ordered Mo0.5W0.5Te2, atomically thin sheet by DFT-LDA (remark: without LO-TO splitting) -> maximum zone-center phonon frequency (no LO-TO splitting) 291 cm-1
Zn3S2Se in Imm2, -2% biaxial strain in the (010) plane by DFT (PBEsol) (remark: without LO-TO splitting) -> maximum zone-center phonon frequency (no LO-TO splitting) 334 cm-1
ordered HgS0.25Te0.5Se0.25 in Pmm2 by Stillinger-Weber (force field) (remark: without LO-TO splitting) -> maximum zone-center phonon frequency (no LO-TO splitting) 328 cm-1
NiSi in Pmmn, +2.4% uniaxial strain along [010] by DFT-LDA (remark: without LO-TO splitting) -> maximum zone-center phonon frequency (no LO-TO splitting) 427 cm-1; vs measured: NiSi (Pnma): highest zone-centre phonon 398 cm⁻¹ (film, Raman scattering at room temperature)